Calculated properties

monoclinic NbAsO4 [P21/c, no. 14] by DFT (r2SCAN) => magnetization M 0.0 μ_B/atom
orthorhombic GaCu2Pd5 [Pbam, no. 55] by DFT (r2SCAN) => mean atomic volume 14 Å^3/atom
Cs2BeSiH6 [P3m1], neutral Si vacancy by DFT (r2SCAN) => vacancy-induced change in total magnetic moment 0.00 Bohr magnetons
Maddrell's salt (NaPO3) by hybrid DFT (HSE06) => computed direct band gap 7.23 eV
LiPaO3 [Cmcm] by r2SCAN+rVV10 => formation energy from the elements -3.5 eV per atom
hexagonal Ir3K2Sb3 [P63/mcm, no. 193] by r2SCAN+rVV10 => magnetization M 0.0 μ_B/atom
hexagonal ScTh2C2As [P63/mmc, no. 194] by DFT (r2SCAN) => bulk modulus K 120 GPa
orthorhombic SnPt5CsTe2 [Pmma, no. 51] by DFT (r2SCAN) => mean atomic volume 24 Å^3/atom
Hg2SnS4 [I-4] by r2SCAN+rVV10 => modulus of rigidity 16 GPa, elastic modulus (E) 42 GPa
Tm2Ru3Ge5 [Ibam] by DFT (r2SCAN) => mean atomic volume 17 Å^3/atom
orthorhombic ZnMgAs2 [Pca21, no. 29] by r2SCAN+rVV10 => bulk modulus K 65 GPa
TlBiO3 [R-3], (0001) surface by r2SCAN+rVV10 => surface energy γ 0.2 J m-2
tetragonal IrMg2B2 [P4/mbm, no. 127] by DFT (r2SCAN) => density 7.39 g/cm^3, cohesive energy per atom 4.77 eV per atom, DOS at the Fermi level 0.383 per eV per atom
orthorhombic IrCoSi [Pnma, no. 62] by DFT (r2SCAN) => computed band gap 0.0 eV
rhombohedral KScC2O6 [R-3c, no. 167] by DFT (r2SCAN) => density 2.64 g/cm^3, ΔE vs. competing phases -98 meV atom⁻¹, cohesive energy per atom 5.98 eV per atom
monoclinic In3Zn2HgLi3S9 [Cm, no. 8] by DFT (r2SCAN) => mean atomic volume 20 Å^3/atom
orthorhombic VCaO3 [Pnma, no. 62], bands: r2scan, kelvin: 600 by r2SCAN+DMFT on the frontier bands at 600 K, paramagnetic => paramagnetic gap from DMFT on the frontier bands 0.0 eV
VNiB3 [Pmma], (017) surface, no spin by DFT (r2SCAN) => surface energy γ 2.1 J m-2
triclinic Nb16CuBa7O48 [P1, no. 1] by r2SCANh => density 5.46 g/cm^3, ΔE vs. competing phases 17 meV atom⁻¹
C54 NbSi2 by DFT (r2SCAN) => density 5.62 g/cm^3, ΔE vs. competing phases 25 meV atom⁻¹, cohesive energy per atom 5.76 eV per atom, DOS at the Fermi level 0.26 per eV per atom [expt.: NbSi2 (hexagonal, P6222): density = 5.6 g/cm³]
monoclinic Ti9Li2N12 [C2/m, no. 12] by DFT-PBEsol => mean atomic volume 10 Å^3/atom
rhombohedral Cu3La(10-11) slab [R-3m, no. 166] by r2SCAN+rVV10 => electron work function 2.7 eV
tetragonal Pd3Lu4(107) slab [I4/mmm, no. 139] by r2SCAN+rVV10 => electron work function 3.5 eV
Cu2AlS3 [Cc] by DFT (r2SCAN) => mean atomic volume 18 Å^3/atom
orthorhombic IrRhGe2(100) slab [Pmn21, no. 31] by DFT (r2SCAN) => surface energy γ 1.7 J m-2
orthorhombic CuAgS [Cmcm, no. 63] by hybrid DFT (HSE06) => computed band gap 1.0 eV [expt.: CuAgS (room-temperature orthorhombic (beta), Cmc21): band gap = 1.25 eV (powder, 300 K, diffuse reflectance)]
tetragonal GaTaBa2As4 [I-4, no. 82] by hybrid DFT (HSE06) => mean atomic volume 30 Å^3/atom
CuAl3PN5 [P21] by r2SCAN+rVV10 => formation energy from the elements -1.2 eV per atom
rhombohedral Al7Ta4U2 [R-3m, no. 166] by DFT (r2SCAN) => maximum local magnetic moment 2.05 Bohr magnetons, μ_0M_s 0.00 T, magnitude of the spin polarisation P at the Fermi energy 0.00 %, min(E_non-FM) − EFM -39 meV per magnetic atom
tetragonal In2Zn5Mg6Sb2O18F2 [I-4, no. 82] by hybrid DFT (HSE06) => computed band gap 3.4 eV
triclinic Cu6AgCa7O12Cl4 [P1, no. 1] by r2SCAN+rVV10 => modulus of rigidity 43 GPa, elastic modulus (E) 111 GPa
tetragonal Rh4Mg8Ca2Na [I4/mmm, no. 139] by DFT (r2SCAN) => magnetization M 0.0 μ_B/atom